DFT results

crystal & space group & system & experiment & method & remark & result \\
\hline
Rb2AcYTeS3 & Pm, #6 & - & - & PET-MAD-S 1.6 (machine-learned potential) & - & V/N 32 Å3/atom \\
TaS2 & R-3m, #166 & (0001) biaxial strain, ε = -1.6% & - & rVV10 & - & softest optical mode frequency at q = 0 (negative if unstable) 212.8 cm^-1 \\
Nb3W2Al & P4/mmm & - & - & LDA & - & calculated E_gap 0.0 eV \\
PbSi4O9 & C2, #5 & - & - & HSE06 & - & V/N 11 Å3/atom \\
3C-BaOsO3 & - & at a pressure of 4 GPa & BaOsO3 (Pm-3m) at ambient pressure: band gap 0 eV (a metal, no gap) & HSE06 & - & calculated E_gap 0.0 eV \\
pyrite-type PtSb2 & Pa-3, #205 & (001) biaxial strain, ε = -2.25% & unstrained PtSb2 (Pa-3): volume 22.28 Å³/atom (diffraction) & HSE06 & - & V/N 22 Å3/atom \\
NbOs3 & Pm-3m, #221 & - & - & HSE06 & - & calculated E_gap 0.0 eV \\
HfZrTiS6 & Cm & - & - & LDA & doubtful: it includes the strain energy of another functional's geometry & formation energy -1.6 eV per atom \\
NbPt2 & Immm, #71 & (001) biaxial strain, ε = -0.8% & - & r2SCAN & without LO-TO splitting & highest optical phonon frequency at Γ 201 cm^-1 \\
K2InGaH4 & Amm2, #38 & - & - & PBEsol & doubtful: two programs disagree under PBEsol & V/N 19 Å3/atom \\
MgZn2SeTe2 & Imm2, #44 & - & - & PBEsol & - & highest phonon frequency at q = 0 for the cell used in the calculation 279.6 cm^-1 \\
In4GaPSb4 & R3m & - & - & PET-OMAD-S (machine-learned potential) & - & formation energy -0.1 eV per atom \\